According to r²SCAN+SOC, the (11-20) surface of Na2CdSTe (P3m1) (4.6 Å film) has a computed band gap E_g of 2.4 eV. According to HSE, MgCu2SiS3Se (Cm) has a computed band gap E_g of 2.7 eV. At the LDA level, Sn3Si3N8 (Cc) shows a computed band gap E_g of 1.9 eV. At the HSE level, Sr2MgSb2 (Cmc21) shows a computed band gap E_g of 1.4 eV. According to vdW-DF3-opt2, In6Al2Sb5PAs2 (Imm2) has a computed band gap E_g of 0.0 eV. At the HSE level, Pb6Se2SBr6 (C2/m) shows a computed band gap E_g of 2.1 eV. At the r²SCAN+rVV10+SOC level, a Rb5AgAs2(11-20) slab (R-3m) (film thickness 8.9 Å) (remark: doubtful: the gap is so narrow that the bands may be crossed or inverted) shows a computed band gap E_g of 0.1 eV. According to HSE, La2Pd4Pt2Ga (C2/m) has a computed band gap E_g of 0.0 eV. According to HSE12s, BaSr2TeS2 (Cc) has a computed band gap E_g of 2.7 eV. According to rVV10, SnSb3Te6 (Cm) has a computed band gap E_g of 0.0 eV. At the v2-sregTM level, Tb2Ni2Sn (P4/mbm) shows a computed band gap E_g of 0.0 eV. At the HSEsol level, a (10-10)-oriented slab of MgSc3In2 (slab thickness ca. 9 Å, Miller indices {211} in the underlying cubic lattice, Al substitution at the outermost In positions) shows a computed band gap E_g of 0.0 eV. At the HSE level, a Mg3La4Sc(110) slab (P4/mmm) (film thickness 8.2 Å) shows a computed band gap E_g of 0.0 eV. At the HSE level, In2AlSb3 (Imm2) shows a computed band gap E_g of 0.9 eV. At the HSE level, the (100) surface of Cs2RbNbOF5 (I4mm) (6.6 Å film) shows a computed band gap E_g of 0.0 eV. According to HSE, a HfPd3Al2(10-10) slab (P-3m1) (film thickness 7.7 Å) has a computed band gap E_g of 0.0 eV. According to HSE, LiLa2TaO6 (R-3) has a computed band gap E_g of 5.7 eV. At the HISS+SOC level, the (010) surface of K5AuCl4 (C2/m) (8.9 Å film) shows a computed band gap E_g of 3.9 eV. At the r²SCAN+SOC level, an ordered Sr1.5Ca0.5Zn(110) slab (P4/mmm) (film thickness 5.5 Å) shows a computed band gap E_g of 0.0 eV. According to HSE, PrSn2 (Cmmm) has a computed band gap E_g of 0.0 eV. At the HSE level, the (001) surface of BaIr4In6 (I-42m) (9.9 Å film) shows a computed band gap E_g of 0.0 eV. At the GGA-PBEsol level, an Y2BiTe(11-20) slab (R-3m) (film thickness 10.9 Å) shows a computed band gap E_g of 0.0 eV. At the PBEsol+DMFT level, a CrAsSe(001) slab (P213) (film thickness 6.0 Å) shows a computed band gap E_g of 0.0 eV. According to TM, the (010) surface of FeN2 (Pnnm) (11.4 Å film) has a computed band gap E_g of 0.0 eV. At the GGA-PBEsol level, the (10-11) surface of V4Pt (R-3m) (7.0 Å film) shows a computed band gap E_g of 0.0 eV. At the GW (G0W0 from HSE06) level, Rb2SrZn2Se3S (Cm) shows a computed band gap E_g of 3.4 eV. At the DD-RSH-CAM level, YBiSb4O8BrCl (I4mm) shows a computed band gap E_g of 1.8 eV. At the rVV10 level, a sheet of Ta2Se (P4/nmm) (3 layers) shows a computed band gap E_g of 0.0 eV. As measured, bulk Ta2Se (P4/nmm) has a band gap of 0 eV (a metal, no gap). At the HSE12 level, the (11-20) surface of Ti4BiN2S (P-6m2) (4.8 Å film) shows a computed band gap E_g of 0.0 eV. At the HSE level, a MgZn2P2(11-20) slab (P-3m1) (film thickness 9.8 Å) shows a computed band gap E_g of 1.3 eV. At the r²SCAN level, a KYO2(11-20) slab (P63/mmc) (film thickness 8.6 Å) shows a computed band gap E_g of 2.5 eV. At the GGA-PBEsol level, the (100) surface of AuAg4In (Cmmm) (6.1 Å film) shows a computed band gap E_g of 0.0 eV.